{"compound": "AuVO3", "space_group": "R-3", "method": "r²SCAN+rVV10", "volume [Å³ per atom]": 12.0}
{"compound": "cadmium silicon phosphide chalcopyrite", "system": "(001)-plane biaxial strain: -0.5%", "method": "DFT (r2SCAN)", "volume [Å³ per atom]": 21.1}
{"compound": "AgAuAl2S4", "space_group": "I-4", "method": "rSCAN", "volume [Å³ per atom]": 20.9}
{"compound": "Mg2PdSi2", "space_group": "P4/mbm", "method": "mBEEF", "volume [Å³ per atom]": 16.4}
{"compound": "GeSiO4", "space_group": "Cmmm", "method": "vdW-DF2", "volume [Å³ per atom]": 9.3}
{"compound": "NaLiH2S2", "space_group": "C2, monoclinic", "method": "PET-OMAD-S (machine-learned potential)", "volume [Å³ per atom]": 18.0}
{"compound": "perovskite MgGeO3", "space_group": "Pnma", "method": "DFT (PBEsol)", "volume [Å³ per atom]": 9.3, "measured": "MgGeO3 (C2/c): volume 10.88 Å³/atom (293 K, diffraction)"}
{"compound": "ceria (CeO2)", "space_group": "Fm-3m, cubic", "system": "(001)-plane biaxial strain: +1%", "method": "DFT (r2SCAN)", "volume [Å³ per atom]": 13.6, "measured": "unstrained CeO2 (Fm-3m): volume 13.19 Å³/atom (295 K, diffraction)"}
{"compound": "MgIrZn2", "space_group": "I4/mmm, tetragonal", "method": "PET-MAD-S 1.6 (machine-learned potential)", "volume [Å³ per atom]": 14.3}
{"compound": "Al2BAs3", "space_group": "P3m1, trigonal", "system": "(0001)-plane biaxial strain: +3%", "method": "PBEsol+D3", "volume [Å³ per atom]": 20.5}
{"compound": "Ag2ZnSiSSe3", "space_group": "Cm, monoclinic", "system": "(100)-plane biaxial strain: -0.8%", "method": "DFT (r2SCAN)", "volume [Å³ per atom]": 23.0}
{"compound": "BaMgAg2V2O8", "space_group": "P-3, trigonal", "method": "hybrid DFT (HSE06)", "volume [Å³ per atom]": 13.7}
{"compound": "MgCu4P2", "space_group": "P42/mnm", "method": "DFT (PBEsol)", "volume [Å³ per atom]": 13.3}
{"compound": "CrRu2Zn", "space_group": "Fm-3m, cubic", "system": "at a pressure of 10 GPa", "method": "DFT (r2SCAN)", "volume [Å³ per atom]": 12.4}
{"compound": "CdZn3Se3Te", "space_group": "Pmm2", "system": "+1.2% uniaxial strain along [010]", "method": "DFT (PBEsol)", "volume [Å³ per atom]": 25.2}
{"compound": "NbRuIrCo", "space_group": "Pmmm", "system": "at 3 GPa", "method": "optB88-vdW", "volume [Å³ per atom]": 13.9}
{"compound": "SbBP2", "space_group": "P3m1, trigonal", "method": "HSEsol", "volume [Å³ per atom]": 18.5}
{"compound": "TiMo3S6Te2", "space_group": "P3m1", "method": "r²SCAN+D3(BJ)", "volume [Å³ per atom]": 19.9}
{"compound": "Ta3Co5", "space_group": "Cmmm", "method": "r²SCAN+rVV10", "volume [Å³ per atom]": 12.8}
{"compound": "KAs4O6I", "space_group": "P6/mmm, hexagonal", "method": "SCAN+rVV10", "volume [Å³ per atom]": 18.2, "measured": "volume 18.45 Å³/atom (diffraction)"}
{"compound": "PbGaAlS4", "space_group": "P4/nbm", "method": "hybrid DFT (HSE06)", "volume [Å³ per atom]": 23.6}
{"compound": "behierite (BTaO4)", "method": "DFT (LDA)", "volume [Å³ per atom]": 8.7, "measured": "volume 8.82 Å³/atom (diffraction)"}
{"compound": "yttrium nickel borocarbide", "space_group": "I4/mmm, tetragonal", "method": "DFT (PBEsol)", "volume [Å³ per atom]": 10.6}
{"compound": "SnGe", "space_group": "F-43m, cubic", "system": "(110)-plane biaxial strain: -0.75%", "method": "DFT (LDA)", "volume [Å³ per atom]": 27.4}
{"compound": "Y5InN6", "space_group": "P2/m", "system": "+0.8% biaxial strain in the (010) plane", "method": "DFT (PBEsol)", "volume [Å³ per atom]": 14.2}
{"compound": "TiZrZn2", "space_group": "P4/mmm, tetragonal", "method": "hybrid DFT (HSE06)", "volume [Å³ per atom]": 16.9}
{"compound": "Zn3CdO4", "space_group": "Pmmm, orthorhombic", "method": "MACE-MPA-0 (machine-learned potential)", "volume [Å³ per atom]": 11.1}
{"compound": "YPdP", "space_group": "F-43m, cubic", "method": "DFT (PBEsol)", "volume [Å³ per atom]": 19.6}
{"compound": "W2C", "space_group": "P-31m", "method": "TM", "volume [Å³ per atom]": 12.4}
{"compound": "Ga2Al2Te5Se", "space_group": "Cm, monoclinic", "method": "rVV10", "volume [Å³ per atom]": 29.2}
{"compound": "CSn3", "space_group": "P3m1, trigonal", "method": "HISS", "volume [Å³ per atom]": 22.9}
{"compound": "orthorhombic zirconium(IV) nitride", "method": "DFT (PBEsol)", "volume [Å³ per atom]": 12.1, "measured": "Zr3N4 (I-43d): volume 10.94 Å³/atom (diffraction)"}